First-principles data

[MACE-MPA-0 (machine-learned potential)] In4PAs2Sb (space group Pm), +0.75% biaxial strain in the (001) plane: mean atomic volume = 30.7 Å3/atom
[PBE+D3(BJ)] ordered CdS0.5Te0.5 (space group P3m1, #156): mean atomic volume = 29.8 Å3/atom
[AM05] CLYC (Cs2LiYCl6): mean atomic volume = 29.1 Å3/atom [expt.: volume = 28.82 Å³/atom (diffraction)]
[PET-MAD-S 1.6 (machine-learned potential)] TlHgCl3 (space group Pm-3m, #221): mean atomic volume = 29.0 Å3/atom